Simulation summary

* Sb2Se2S [R-3m]: HSE06+D3 calculated bandgap energy 0.00 eV; vs expt.: Sb2Se2S (alloy, Pnma): band gap = 1.25 eV (nanostructure, optical absorption)
* InGaAl2O6 [C2/m]: DFT-HSE06 calculated bandgap energy 4.28 eV
* scandium molybdenum germanide (ScMoGe) [Pnma]: DFT-r2SCAN calculated bandgap energy 0.00 eV
* ZnAlSbTe [R3m]: HSE06 with spin-orbit coupling calculated bandgap energy 0.00 eV
* Sr-Cu-Sn compound Sr2CuSn6 [Amm2]: r2SCAN+rVV10 calculated bandgap energy 0.00 eV
* BaBS3 [P1]: G0W0 with spin-orbit coupling calculated bandgap energy 3.18 eV
* CsPbPS4 [Pnma]: DFT-HSE06 calculated bandgap energy 3.29 eV
* ZnAl4As4Se [R3m]: G0W0 with spin-orbit coupling calculated bandgap energy 2.36 eV
* Cu8Ga7SbO16 [Cm], no spin: r2SCANh calculated bandgap energy 2.30 eV
* PrAsO3 [P21/c]: DFT-HSE06 (remark: 4f levels left out) calculated bandgap energy 4.33 eV
* willemite (Zn2SiO4): r2SCANh calculated bandgap energy 4.48 eV; vs expt.: band gap = 5.4 eV (willemite)
* Ag24NiSb7O32 [C2]: DFT-HSE06 calculated bandgap energy 0.67 eV
* orthorhombic KSCN: DD-r2SCANH calculated bandgap energy 6.92 eV
* InGa35N36 [P3m1]: r2SCANh calculated bandgap energy 3.01 eV
* calcium zinc phosphide (CaZn2P2) [P-3m1]: DFT-HSE06 calculated bandgap energy 1.55 eV
* Fe5RhAl6 [P2/m]: DFT-r2SCAN calculated bandgap energy 0.00 eV
* Cu2ZnSiTeSe3 [Cm]: DFT-HSE06 calculated bandgap energy 1.38 eV
* zinc manganese oxide (ZnMnO3) [R-3]: DFT-HSE06 calculated bandgap energy 3.39 eV
* lead gold fluoride (PbAu2F8) [I-4]: DFT-HSE06 calculated bandgap energy 3.96 eV
* lanthanum titanium tantalum oxide (LaTiTaO6) [Pna21], start: r²SCAN: GW (G₀W₀@r2SCAN) calculated bandgap energy 4.89 eV
* Sb2SiTe4 [R3m]: DFT-HSE06 calculated bandgap energy 0.33 eV
* MgCdTe2 [P3m1]: DFT-HSE06 calculated bandgap energy 2.22 eV
* lithium bismuth oxide (Li4Bi2O5) [P-1]: DD-r2SCANH with spin-orbit coupling calculated bandgap energy 4.34 eV
* Y-Mg-In compound Y3MgIn [Cmcm]: DFT-r2SCAN calculated bandgap energy 0.00 eV